Computed values

Compound, Space group, System, Method, Remark, Result, measured
LaBi3O8, No. 8, -, WC, -, calculated E_gap 0.79 eV, -
half-Heusler titanium cobalt antimonide, No. 216, (111) plane strained biaxially by +1.2%, GW (G0W0@PBE), -, calculated E_gap 1.34 eV, -
hcp copper, -, -, PBE, -, elastic modulus C13 85.63 GPa; elastic modulus C33 246.4 GPa; elastic modulus C44 41.88 GPa; ν_VRH 0.340; polycrystalline P-wave velocity 4.822 km/s; transverse sound velocity v_t of the polycrystalline aggregate 2.375 km/s, "Cu (A1 (fcc), Fm-3m): transverse speed of sound 2320 m/s; Cu (Fm-3m): Poisson's ratio 0.35 (298 K), longitudinal speed of sound 4700 m/s (typical value)"
CSi5N8, No. 216, -, GFN1-xTB (tight binding), -, atomic volume 8.3 A^3/atom, -
Ba2ZrSnO6, P4/mmm, +1.2% biaxial strain in the (001) plane, HSE06@PBE, -, calculated minimum direct band gap 4.239 eV, "unstrained BaZr0.5Sn0.5O3 (alloy, Pm-3m): band gap 4.2 eV (UV-vis diffuse reflectance at room temperature)"
InAuO, No. 67, -, r²SCAN, -, cell parameter a 6.159 Å; lattice constant b 8.423 Å; c 4.714 Å; volumetric mass density 8.902 g/cm³; average nearest-neighbour interatomic distance 2.133 Å; shortest In–X distance (X in the first shell) 2.349 Å, -
InGaS2, No. 187, -, PET-OMAD-S+D3(BJ) (machine-learned potential), -, G_Hill 17.51 GPa; VRH Young's modulus 45.61 GPa; elastic modulus C11 91.23 GPa; elastic modulus C12 33.15 GPa; elastic modulus C13 16.57 GPa; elastic modulus C33 51.43 GPa, -
Ag2ClF, No. 123, -, PBE, -, atomic volume 18.9 A^3/atom, -
FeNi, R-3m, -, PBE, -, atomic volume 11.3 A^3/atom, FeNi (P4/mmm): volume 11.49 Å³/atom (diffraction)
Hf2S3Se, P3m1, +2.25% shear strain between [0001] and [11-20], PBE+D3(BJ), doubtful, effective mass of electrons 0.59 m_e, -
ScTi3C4, No. 65, (010) plane strained biaxially by -1.5%, LDA, -, calculated E_gap 0.00 eV, -
In3V3N8, No. 6, (001) plane strained biaxially by +1.2%, PBE, -, cell parameter a 8.240 Å; lattice constant b 3.379 Å; c 8.381 Å; volumetric mass density 4.785 g/cm³; average nearest-neighbour interatomic distance 1.885 Å; shortest N–X distance (X in the first shell) 1.711 Å, -